Computed values

Al₂NP (Ima2) / revPBE+D3(BJ) (remark: doubtful: it includes the strain energy of another functional's geometry) / ΔH_f -0.7 eV per atom
In₄As₃Sb (Cm) / r2SCAN+D4 / ΔH_f -0.3 eV per atom
Ti3Ta3Al2C4 (P-3m1) / PBE / density of states N(E) averaged over approximately E_F ± 0.4 eV 0.292 states/eV per atom
PdNi3Pt2Si2 (Pm) / PBEsol / average Pt-site bond length (first coordination sphere) 2.586 Å
MgGa2GeN4 (I-4), +1.5% biaxial strain in the (001) plane / PBE / E_strain 3.322 meV atom⁻¹ / mean biaxial stress (tension positive) 2.951 GPa
GaAlCo₂ (Fm3̄m), at the lattice parameters of Co₂MnGa / r2SCAN / density of states N(E) averaged over approximately E_F ± 0.2 eV 0.479 states/eV per atom / average v_F 3.615 10⁵ m/s / DOS spin polarization near E_F 61.62 % / isotropic shear modulus μ (Hill approximation) 70.96 GPa / E_VRH 189.7 GPa / single-crystal elastic constant C11 223.9 GPa
Pb₂SSe (P4̄m2) / TPSS / electron effective mass m* 0.46 m_0
Mn2Pt3Ni3 (P4mm) / MACE-MPA-0 (machine-learned potential) / average volume per atom 14 A^3/atom
PdTiSi₂ (P2₁/m), (100)-plane biaxial strain: +2.4% / PBEsol / a-axis length 4.735 Å / b lattice parameter 3.606 Å / unit-cell edge length c 7.025 Å / density 5.830 g/cm^3 / average nearest-neighbor distance 2.425 Å / d_min(Pd–first shell) 2.420 Å
LuAl3C3 (P63/mmc) / PBEsol / average volume per atom 12 A^3/atom
silicon carbide (R3m), under 9 GPa / PBEsol / volumetric change -4.921 %
antimony telluride (Pnma), uniaxial strain ∥ [001]: +2.4% / PBE+D3(BJ) / a-axis length 12.34 Å / b lattice parameter 4.192 Å / unit-cell edge length c 12.31 Å / density 6.534 g/cm^3 / average nearest-neighbor distance 2.906 Å / d_min(Te–first shell) 2.850 Å [experiment: unstrained Sb2Te3 (R-3m): density 6.5 g/cm³ (300 K)]
Ru4SnSi3 (R3) / r2SCAN / average volume per atom 14 A^3/atom
Al₃GaN₄ (Pm) / PET-MAD-S 1.6+D3(BJ) (machine-learned potential) / average volume per atom 11 A^3/atom
NaNbO3 (R3m), -0.75% biaxial strain in the (0001) plane / SevenNet-0 (machine-learned potential) / E_strain 1.069 meV atom⁻¹ / mean biaxial stress (tension positive) -1.754 GPa
rhombohedral antimony selenide / PBE+D3(BJ) / isotropic shear modulus μ (Hill approximation) 26.23 GPa / E_VRH 64.67 GPa / single-crystal elastic constant C11 93.45 GPa / single-crystal elastic constant C12 24.56 GPa / single-crystal elastic constant C13 24.63 GPa / single-crystal elastic constant C33 47.05 GPa
In₅AlSbAs₅ (Pm) / revTPSS (remark: doubtful: it includes the strain energy of another functional's geometry) / ΔH_f -0.2 eV per atom
NbTiHfN₃ (P3m1) / PET-MAD-S 1.6 (machine-learned potential) / single-crystal elastic constant C44 174.8 GPa / Poisson's ratio (Voigt–Reuss–Hill average) 0.266 / polycrystalline longitudinal sound velocity 6.520 km s⁻¹ / transverse wave speed c_T in a polycrystalline solid 3.681 km s⁻¹ / θ_D^el 553.2 K
Hf2Ru5N7 (C2/m) / rev-vdW-DF2 / average volume per atom 10 A^3/atom
ZrWGe₂ (P4/mmm), under 5 GPa / SCAN / density of states N(E) averaged over approximately E_F ± 0.2 eV 0.603 states/eV per atom / average v_F 4.515 10⁵ m/s
CSi5 (Imm2), at 2 GPa / LDA / average volume per atom 16 A^3/atom
AlIn₇N₈ (Cm) / r2SCAN / electron effective mass m* 0.06 m_0
TiLaO₂S (P4/mmm) / r2SCAN / density of states N(E) averaged over approximately E_F ± 0.2 eV 0.374 states/eV per atom
Sn₂CdMgO₆ (R3), (0001)-plane biaxial strain: -1% / PBE / theoretical band-gap energy 1.8 eV
SnGe (R3m), -0.8% biaxial strain in the (0001) plane / PBEsol / average volume per atom 28 A^3/atom
SnSi₃CGe₃ (Cm), uniaxial strain ∥ [100]: +2% / GFN1-xTB (tight binding) / average volume per atom 20 A^3/atom
NiTi₂HfSi₄ (Pm) / WC / electronic density of states at the Fermi level N(E_F) 0.568 states/eV per atom
sodium hydroxide (R3m) / r2SCAN+D4 / theoretical band-gap energy 4.4 eV
GaInAsSb (Pm), -4.5% biaxial strain in (010), no Poisson relaxation / PBEsol / E_strain 50.61 meV atom⁻¹ / mean biaxial stress (tension positive) -6.862 GPa
rock-salt lanthanum arsenide / LDA / average volume per atom 28 A^3/atom [experiment: volume 28.72 Å³/atom (diffraction)]
Mo₂WZrS₈ (Pmm2), uniaxial strain ∥ [100]: -1% / optB88-vdW (remark: doubtful: the average over energy may be far from the value at the Fermi level itself, and can even change the other way) / density of states N(E) averaged over approximately E_F ± 0.4 eV 0.304 states/eV per atom
AlGaSc₂O₆ (P6̄m2), uniaxial strain ∥ [11̄00]: -0.75% / SevenNet-l3i5 (machine-learned potential) / average volume per atom 11 A^3/atom